Computed values

Within GGA-PBE, vacancy-ordered double perovskite Cs2SnCl6 [Fm-3m] is found to have a V/N of 34.6 Å^3/atom. Experiment gives it a volume of 30.97 Å³/atom (diffraction).